Computed values

| Compound | Space group | System | Method | Result | experiment |
|---|---|---|---|---|---|
| reidite (zirconium silicate) | I4_1/a | +1.5% equibiaxial strain in (110), other strain components zero | CAM-B3LYP | calculated smallest direct gap 9.387 eV | - |
| orthorhombic silver antimony sulfide (AgSbS2) | Pnma | - | GW (G₀W₀@PBE) | calculated smallest direct gap 1.950 eV; median energy of the optical transitions 4.314 eV | AgSbS2 (miargyrite, monoclinic, Cc): band gap = 1.72 eV (powder, diffuse reflectance spectroscopy) |